Computed values

optB88-vdW predicts that the Mn-Fe compound MnFe3 [P4/mmm] (+3% biaxial strain in the (100) plane, other dimensions held) has a density of states within about 0.2 eV of the Fermi energy of 1.028 states/eV per atom, a Fermi-surface average of vF of 2.551 10⁵ m/s, a spin polarization near the Fermi level of 39.75 % and a largest atomic spin magnetic moment of 2.339 Bohr magnetons.
DFT-PBE gives tungsten chromium oxide (W3CrO12) [Pmmm] (on the lattice of W3MoO12) (remark: doubtful) a density of states within about 0.4 eV of the Fermi energy of 0.392 states/eV per atom.
DFT (LDA) gives K2NiF4-type barium orthostannate (-1.5% biaxial strain in the (001) plane) a calculated band gap of 2.74 eV.
vdW-DF gives CdMgGe2P4 [I-4] a harmonic mean of the directional hole effective masses of 0.266 m_0.
DFT-HSE06 predicts that yttrium scandium nitride (YSc4N5) [I4/m] (+1% biaxial strain in the (110) plane) has a calculated direct band gap of 1.678 eV.
DFT-PBE gives the Ti-Cu compound TiCu [P-6m2] an elastic stiffness c44 of 36.39 GPa.
LAK gives cadmium titanium tin oxide (Cd2TiSnO6) [R3] (-1% biaxial strain in the (0001) plane) a harmonic mean of the directional hole effective masses of 1.304 m_0.
RPBE gives rock-salt hafnium nitride (remark: without LO-TO splitting) a maximum zone-center phonon frequency (no LO-TO splitting) of 461 cm-1.
DFT-PBE gives the Y-Ag compound YAg2 [I4/mmm] (+0.75% shear strain between [110] and [001]) a minimum optical phonon frequency ω_min at the Γ point (imaginary modes negative) of 99.04 cm-1.
GFN1-xTB (tight binding) predicts that In3GaN4 [P63mc] has a volume per atom of 16.1 Å3/atom.
HSE06@PBE predicts that a sheet of As4SSe5 has an E_vac − E_CBM of 4.25 eV.
DFT-PBE predicts that yttrium tantalum oxide (Y3TaO7) [Cmcm] (+2% biaxial strain in the (001) plane, other dimensions held) (remark: doubtful) has a strain energy Es of 10.63 meV atom⁻¹.
DFT-r2SCAN gives titanium iridium palladium silicide (Ti2IrPdSi4) [Pm] (-1.5% biaxial strain in the (001) plane) a maximum first-shell bond length around silicon of 3.051 Å and a relative change in the (001) interplanar spacing of 2.557 %.
SevenNet-0+D3(BJ) (machine-learned potential) predicts that Be2HgS2Se [Imm2] has a modulus of rigidity (Hill average) of 29.87 GPa, a Young's modulus (Voigt–Reuss–Hill average) of 77.35 GPa, a VRH Poisson's ratio of 0.295, a polycrystalline longitudinal sound velocity of 4.279 km/s, a transverse sound velocity vt of the polycrystalline aggregate of 2.308 km/s and a ΘD (elastic) of 293.5 K.
DFT-PBE predicts that zirconium tungsten aluminum carbide (ZrWAlC) [P-3m1] (P3m1 order with 0% unlike pairs) has a density of states within about 0.4 eV of the Fermi energy of 0.378 states/eV per atom.
DFT-PBE predicts that palladium cobalt germanide (PdCoGe2) [Pmm2] has a DOS at the Fermi level of 0.641 states/eV per atom, a Fermi-surface average of vF of 2.874 10⁵ m/s, a spin polarization near the Fermi level of -56.92 % and a largest atomic spin magnetic moment of 0.312 Bohr magnetons.
DFT-PBEsol gives InAlO3 [P63/mmc] (-0.5% biaxial strain in the (0001) plane) a cell parameter a of 3.239 Å, a lattice constant c of 11.96 Å, a density of 5.800 g/cm^3, an average distance from each atom to its closest neighbor of 1.937 Å, a distance from indium to the closest atom in its first coordination shell of 2.171 Å and a maximum first-shell bond length around indium of 2.171 Å.
DFT-r2SCAN gives indium gallium aluminum sulfide (In2GaAlS6) [R3] a calculated band gap of 1.57 eV.
PET-OMAD-S (machine-learned potential) gives Ga2Al2N3Sb [Pm] a heat of formation of -0.48 eV per atom.
DFT-PBE predicts that CaPd2Ge2 [I4/mmm] has a heat of formation of -0.70 eV per atom.
HSEsol predicts that NbScN2O [Cmmm] (+1% uniaxial strain along [010]) has a calculated direct band gap of 2.666 eV.
DFT-r2SCAN gives indium gallium aluminum phosphide (In2GaAlP4) [R3m] (at 2 GPa) a dilatation ΔV/V of -2.428 %.
DFT-PBE predicts that calcium gallium oxide (CaGa4O7) [C2/c] (+1% biaxial strain in the (001) plane) has a volume per atom of 14.2 Å3/atom. Experimentally, unstrained CaGa4O7 (C2/c) has a volume of 13.36 Å³/atom (diffraction).
PBE+U gives lithium iron tungsten oxide (Li4Fe3WO8) [R-3m] a cell parameter a of 6.171 Å and a lattice constant c of 14.61 Å.
DFT-PBE predicts that strontium titanium ruthenium oxide (Sr2TiRuO6) [P4/mmm] (-3% uniaxial strain along [100]) has a density of states within about 0.2 eV of the Fermi energy of 0.409 states/eV per atom, a strain energy Es of 8.573 meV atom⁻¹ and a uniaxial stress (+ tensile, − compressive) of -7.135 GPa.
DFT-PBEsol gives cerium tin oxide (Ce2SnO6) [P-3m1] a volume per atom of 12.5 Å3/atom.
DFT-r2SCAN predicts that titanium vanadium nitride (Ti3V2N5) [Immm] has a heat of formation of -1.66 eV per atom.
PBE+U predicts that tetragonal strontium nickel molybdate has a volume per atom of 12.6 Å3/atom. When it is measured, the volume is 12.16 Å³/atom (diffraction).
DFT-PBEsol gives Al2GaPAs2 [P3m1] (at 4.5 GPa) a cell parameter a of 3.892 Å, a lattice constant c of 9.540 Å, a density of 4.041 g/cm^3, an average distance from each atom to its closest neighbor of 2.366 Å, a distance from phosphorus to the closest atom in its first coordination shell of 2.324 Å and a maximum first-shell bond length around phosphorus of 2.359 Å.
DFT-PBEsol predicts that NiWO4 (nickel tungstate) [P2/c] (spins ferromagnetic) has a cell parameter a of 4.532 Å, a unit-cell parameter b of 5.625 Å, a lattice constant c of 4.907 Å, a density of 8.137 g/cm^3, an average distance from each atom to its closest neighbor of 1.885 Å and a lattice angle β of the conventional cell of 90.05 °. Experiment gives NiWO4 (P2/c) a = 4.599, b = 5.661, c = 4.907 Å (powder, on the paper's own axes).
DFT-r2SCAN gives potassium cadmium iodide (KCdI3) [Pm-3m] (at 8 GPa) a volume per atom of 33.9 Å3/atom.
DFT-r2SCAN gives β-HgS [F-43m] a modulus of rigidity (Hill average) of 14.66 GPa, a Young's modulus (Voigt–Reuss–Hill average) of 40.56 GPa, an elastic stiffness c11 of 68.36 GPa, an elastic stiffness c12 of 53.20 GPa, an elastic stiffness c44 of 22.74 GPa and a VRH Poisson's ratio of 0.384. In the lab, HgS (F-43m) shows a C11 of 81.3 GPa (cubic), a C12 of 62.2 GPa (cubic) and a C44 of 26.4 GPa (cubic).